Calculated properties

With PBE+D3(BJ), we obtain for W2MoS6 [Cm] a formation energy of -0.98 eV per atom. With PBEsol, we obtain for a 2D slab of platinum diselenide (PtSe2) an electron affinity of 4.32 eV. Calculations on the (11-20) surface of Ba2PCl [R-3m] (4.6 Å film) with HSE06@PBE yield a calculated band gap of 1.92 eV. Calculations on orthorhombic SiP2 [Pbam] with HSE06@PBE yield a calculated band gap of 1.85 eV. Experimentally, it has an optical gap of 1.89 eV (300 K, optical absorption).